We ran WC on Pb3C2Ge (P3m1) (-0.75% biaxial strain in the (0001) plane) and found that its density of states within about 0.2 eV of the Fermi energy is 0.252 states/eV per atom.

When Ti2CoCu (P4/mmm) (+2% uniaxial strain along [100], other dimensions held) is calculated with DFT-PBE, the density of states within about 0.2 eV of the Fermi energy is 1.185 states/eV per atom and the average vF is 2.654 10⁵ m/s.

We ran DFT-r2SCAN on cubic Sr2NiWO6 (Fm-3m) and found that its atomic volume is 12.3 A^3/atom. Experiment gives Sr2NiWO6 (I4/m) a volume of 12.22 Å³/atom (diffraction).

When Cd2SeTe (R3m) is calculated with bond-order (force field), the atomic volume is 30.7 A^3/atom.

We ran HSE06@PBE on ordered W0.5Mo0.5STe (Cm) and found that its calculated minimum direct band gap is 1.501 eV.

When Mo3NbN4 (Cmmm) is calculated with optB88-vdW, the density of states within about 0.2 eV of the Fermi energy is 0.611 states/eV per atom.

When PdPtZn2 (P4/mmm) is calculated with SevenNet-0 (machine-learned potential), the E_f is -0.56 eV per atom.

When a sheet of Ge2PBr (-1% biaxial strain in its plane) is calculated with MACE-MPA-0 (machine-learned potential) (remark: without LO-TO splitting), the highest phonon wavenumber at q = 0 (without LO–TO splitting) is 358 cm-1.

We ran Stillinger-Weber (force field) on Cd6S5Se (P3m1) and found that its atomic volume is 25.3 A^3/atom.

When Sr2TiNbO6 (P4/mmm) (-1% biaxial strain in the (001) plane) is calculated with DFT-PBE, the strain perpendicular to the (001) plane is 0.583 %.

When ordered W0.5Mo0.5Se2 (P-6m2) is calculated with PBE+D3(BJ), the static dielectric constant ε0 is 14.0.

When PbTi2SnO6 (P4/mmm) is calculated with SevenNet-l3i5 (machine-learned potential) (remark: without LO-TO splitting), the highest phonon wavenumber at q = 0 (without LO–TO splitting) is 679 cm-1.